Simulation summary

| formula | space group | system | experiment | method | remark | result |
|---|---|---|---|---|---|---|
| ZnCoIrTa | F-43m, cubic | - | - | PET-OMat-S (machine-learned potential) | - | longitudinal speed of sound in a polycrystal 4.599 km/s; transverse speed of sound in a polycrystal 2.184 km/s; elastic Debye temperature 301.2 K |
| WMnP2 | P63/mmc, hexagonal | - | - | DFT-r2SCAN | doubtful | elastic constant C33 299.6 GPa; elastic constant C44 176.8 GPa; Poisson's ratio (Hill average) 0.196; longitudinal speed of sound in a polycrystal 5.914 km/s; transverse speed of sound in a polycrystal 3.636 km/s; elastic Debye temperature 497.5 K |
| WVS2Se2 | P-3m1, trigonal | - | - | r²SCAN+D3(BJ) | - | volume 19.0 Å³ per atom |
| MnZrO3 | R3c | - | - | LDA+U | - | theoretical smallest direct gap 3.058 eV |
| TaAs | I41md, tetragonal | +1.8% shear deformation between [110] and [001] | - | r²SCAN+D3(BJ)+SOC | - | theoretical band gap 0.00 eV |
| Hf2TeOH2Br2 | Pm, monoclinic | - | - | HSE06+D3 | - | mean distance from the O site to its 6 nearest neighbours 2.202 Å |
| Bi2Zn2Ca | P-3m1, trigonal | - | - | HSE12s | - | theoretical band gap 0.00 eV |
| SnSr2Ba2S5 | P1, triclinic | P1 ordered phase, 56% dissimilar pairs | - | PET-OMat-S (machine-learned potential) | - | formation energy -1.77 eV per atom |
| GaAlB2As4 | Amm2 | - | - | DFT-PBEsol | - | volume 17.9 Å³ per atom |
| ordered Ge0.875Si0.125 | P-4m2, tetragonal | (001) in-plane biaxial strain of -1.6% | - | Tersoff (force field) | - | volume 21.8 Å³ per atom |
| Bi | Pnma | - | - | DFT (LDA) | doubtful | density of states within about 0.4 eV of the Fermi level 0.471 states/eV per atom |
| C18H10F3NO6S4 | P-1, triclinic | at p = 3 GPa | - | DFT (LDA) | - | mean electron effective mass 5.35 electron masses |
| Sn6Cu4AuCo | P-3m1, trigonal | - | - | MACE-MPA-0 (machine-learned potential) | without LO-TO splitting | highest zone-center phonon frequency 204 cm⁻¹ |
| 6H-ZnS | - | (10-10) in-plane biaxial strain of +2% | unstrained ZnS (6H, P63mc): band gap 3.84 eV | DFT-PBEsol | - | theoretical smallest direct gap 1.879 eV |
| C15 W2Hf | - | - | - | r²SCAN+rVV10 | - | density of states within about 0.2 eV of the Fermi level 0.365 states/eV per atom |
| MoTe2 | P-6m2, hexagonal | at p = 2 GPa | MoTe2 (2H, P63/mmc) at ambient pressure: refractive index 3.3 (at 1550 nm, along c, spectroscopic ellipsometry) | DSH | doubtful | refractive index at 589 nm 4.830 |